First-principles data

[GGA-PBEsol] Pt2AgIn (P4/mmm): bulk modulus = 185 GPa
[r2SCAN meta-GGA] Ba2Zn4BiP3 (C222) (remark: doubtful): energy relative to the composition-weighted average of BaZn2Bi2 and BaZn2P2 in their I4/mmm forms = 30.21 meV/atom
[r²SCAN+rVV10] KNaLiAsS4 (I-4): orientationally averaged effective hole mass (harmonic average) = 1.764 m_0
[r2SCAN meta-GGA] Ti4PtCu (P4/mmm): formation energy = -0.4 eV atom⁻¹
[GGA-PBEsol] LaZnGa (P4/nmm): room-temperature resistivity = 47 uOhm cm
[GGA-PBEsol] Mg4Pt3AuSb4 (P-43m): formation energy = -0.7 eV atom⁻¹
[revPBE0] stannite Cu2CdSnS4: computed min. direct gap = 1.916 eV; vs observed: band gap 1.37 eV
[HSE06 hybrid DFT] Mg2Sc6BO (Fm-3m): lowest zone-center optical phonon frequency (negative if imaginary) = 68.97 cm-1
[vdW-DF3-opt2] lonsdaleite Ge, -1% uniaxial strain along [1-100] (remark: without LO-TO splitting): maximum zone-center phonon frequency (no LO-TO splitting) = 288 cm-1; vs observed: unstrained Ge (4-layer polytype, P63/mmc): highest zone-centre phonon 299 cm⁻¹ (powder, Raman)
[vdW-DF-C09] CoNi2CuAl4 (Pmmm): electronic density of states near the Fermi level (within about 0.2 eV) = 0.479 states/eV per atom
[GGA-PBEsol] CaBi2ZrO6 (R3), at 6 GPa: total (electronic + ionic) dielectric constant = 33
[GGA-PBEsol] WMoN (P4/nmm): c-axis resistivity–mean free path product = 24.37 10⁻¹⁶ Ω m²
[r2SCAN meta-GGA] rhombohedral LaGaO3 (R-3c): lattice constant a = 5.531 Å, unit-cell parameter c = 13.35 Å, D_calc = 7.229 g cm⁻³, avg. NN distance rNN = 2.066 Å; vs observed: a = 5.543, c = 13.433 Å (diffraction); LaGaO3 (perovskite, Pnma): density 7.208 g/cm³ (from unit-cell volume)
[r2SCAN meta-GGA] CdZn5O6 (C222): D_calc = 5.951 g cm⁻³, avg. NN distance rNN = 1.992 Å, lattice constant a = 4.645 Å, cell parameter along the b axis = 13.85 Å, unit-cell parameter c = 4.643 Å, average nearest-neighbor distance at the 4-coordinate Cd site = 2.173 Å
[DD-r²SCANH] Y2S3 (Fddd): computed min. direct gap = 3.371 eV; vs observed: Y2S3 (monoclinic, P21/m): band gap 2.58 eV
[r²SCAN+rVV10] BaScCuTe3 (P21/m): volume = 30 Å³ per atom